Simulation summary

Task: estimate the HSE06 result for LiBe4AlN4 (#12).
Answer: theoretical E_g 5.54 eV

Task: estimate the r2SCAN+rVV10 result for InVO4 (#63).
Answer: V/N 13.3 Å3/atom
In the lab, it shows a volume of 13.53 Å³/atom (diffraction).

Q: What does r2SCAN+rVV10 give for a (103)-oriented surface of Y2IrAu2 (#139)?
A: The specific surface energy is 1.60 J/m^2.

Q: What does r2SCAN+rVV10 give for a (0001)-oriented surface of BiCdO2Cl (#166)?
A: The specific surface energy is 0.11 J/m^2.